First-principles data

Task: estimate the SevenNet-l3i5 (machine-learned potential) result for a 2D form of Bi2Te3 (remark: without LO-TO splitting).
Answer: ω_max(Γ) 139 1/cm

Task: estimate the DFT (PBEsol) result for ordered Sb2Se0.5S2.5 (No. 11) (remark: without LO-TO splitting).
Answer: ω_max(Γ) 317 1/cm

Q: What does DFT (PBE) give for Li2CdSn (No. 225) (remark: without LO-TO splitting)?
A: The ω_max(Γ) is 339 1/cm.

Experimentally, Li2O (antifluorite, Fm-3m) has a highest zone-centre phonon of 520 cm⁻¹ (powder, Raman spectroscopy).
Q: What does PET-OMat-S (machine-learned potential) give for Li2O (No. 224) (remark: without LO-TO splitting)?
A: The ω_max(Γ) is 722 1/cm.

Task: estimate the PW91 result for a 2D form of GeSe (-1% in-plane biaxial strain) (remark: without LO-TO splitting).
Answer: ω_max(Γ) 223 1/cm

Task: estimate the DFT (PBE) result for a 2D form of WS2 (remark: without LO-TO splitting).
Answer: ω_max(Γ) 425 1/cm

Q: What does DFT (r2SCAN) give for Li2SnF6 (No. 162) (+0.5% strain applied along the [11-20] axis) (remark: without LO-TO splitting)?
A: The ω_max(Γ) is 572 1/cm.

Q: What does GFN1-xTB (tight binding) give for ordered In0.75Ga0.25P (No. 115) ((001) biaxial strain, ε = -0.8%) (remark: without LO-TO splitting)?
A: The ω_max(Γ) is 365 1/cm.

Task: estimate the PET-MAD-S 1.6 (machine-learned potential) result for Li2BiNbO6 (No. 146) (remark: without LO-TO splitting).
Answer: ω_max(Γ) 789 1/cm

Q: What does DFT (PBE) give for ordered PbS0.5Se0.5 (No. 166) ((0001) biaxial strain, ε∥ = +1.5%, ε⊥ = 0) (remark: without LO-TO splitting)?
A: The ω_max(Γ) is 174 1/cm.

Q: What does revPBE give for a 2D form of ZrSSe (remark: without LO-TO splitting)?
A: The ω_max(Γ) is 306 1/cm.

Q: What does SevenNet-l3i5 (machine-learned potential) give for Ag2Se (No. 139) (remark: without LO-TO splitting)?
A: The ω_max(Γ) is 62 1/cm.